Measurements on CdS (P63mc) find a shear modulus of 15 GPa (hexagonal, 293 K, polycrystal average from single-crystal data), a Young's modulus of 42 GPa (hexagonal, 293 K, polycrystal average from single-crystal data), a C11 of 83.1 GPa (wurtzite), a C12 of 52.08 GPa (wurtzite, single crystal, 300 K, adiabatic) and a C13 of 47.9 GPa. DFT-PBEsol gives wurtzite CdS (P63mc) a shear modulus (Hill average) of 17.32 GPa, a Young's modulus (Hill average) of 47.51 GPa, an elastic constant C11 of 86.01 GPa, an elastic constant C12 of 52.70 GPa and an elastic constant C13 of 45.39 GPa.

DFT (LDA) predicts that ZrCl4 (P2/c) (-1% uniaxial strain along [100]) (remark: doubtful) has a mean electron effective mass of 3.11 electron masses.

Measurements on unstrained BaO2 (I4/mmm) find a volume of 16.33 Å³/atom (diffraction). vdW-DF-cx gives tetragonal barium dioxide ((110) biaxial strain, ε = -1%) a volume of 16.2 Å³ per atom.

Experimentally, Cd (P63/mmc) has a volume of 21.59 Å³/atom (diffraction). PET-OMAD-S (machine-learned potential) gives Cd (cadmium metal) (No. 191) a volume of 21.4 Å³ per atom.

As measured, KO3Cl (P21/m) has a formation enthalpy of -391 kJ/mol (298 K). PBEsol+D3 predicts that monoclinic KO3Cl (No. 11) has a formation energy of -1.03 eV per atom.

DFT-PBEsol gives ordered Hf0.5Zr0.5O2 (No. 7) ((001) biaxial strain, ε = -1%) a lattice constant a of 4.982 Å, a lattice constant b of 5.185 Å, a lattice constant c of 5.088 Å, a density of 8.433 g/cm³, a mean distance to the nearest neighbour of 2.056 Å and a shortest distance from O to its first shell of neighbours of 2.020 Å.

DFT (r2SCAN) predicts that SnSi2 (No. 44) (remark: without LO-TO splitting) has a highest zone-center phonon frequency of 470 cm⁻¹.

DFT-PBEsol gives HfZr3O8 (Amm2) (+3% biaxial strain in the (001) plane) a longest distance from O to its first shell of neighbours of 2.676 Å and a strain normal to the (001) plane of -1.052 %.

r²SCAN+rVV10 predicts that IrCo5 (Amm2) (at 6 GPa) has a density of states within about 0.2 eV of the Fermi level of 0.815 states/eV per atom, a spin polarisation near the Fermi level of -48.50 % and a largest spin moment on one atom of 1.906 μB.

DFT (LDA) predicts that In2GaAs3 (No. 119) (remark: without LO-TO splitting) has a highest zone-center phonon frequency of 244 cm⁻¹.

MACE-MPA-0 (machine-learned potential) predicts that TiFe2Pd (No. 99) has a volume of 13.7 Å³ per atom.

DFT-PBE predicts that moissanite-6H (carborundum) (P63mc (form 2) before relaxation) has an energy relative to the R3m structure of -0.21 meV/atom.

DFT (r2SCAN) gives Cs2CdSeSO6 (No. 160) (at 4.5 GPa) a change in volume of -8.267 %.

As measured, CuAlS2 (chalcopyrite, I-42d) has a refractive index of 2.4. PBE+D3(BJ) gives CuAlS2 (copper aluminum sulfide) (No. 166) a lowest optical phonon at the zone centre (negative if imaginary) of 90.13 cm⁻¹, a mean electronic relative permittivity of 7.007 and a long-wavelength refractive index (mean over directions) of 2.647.

DFT-PBEsol predicts that LiPd (No. 166) has a bulk modulus of 92 GPa.

DFT-PBEsol gives Hf4Sn2SiGeO16 (No. 115) a formation energy of -2.64 eV per atom.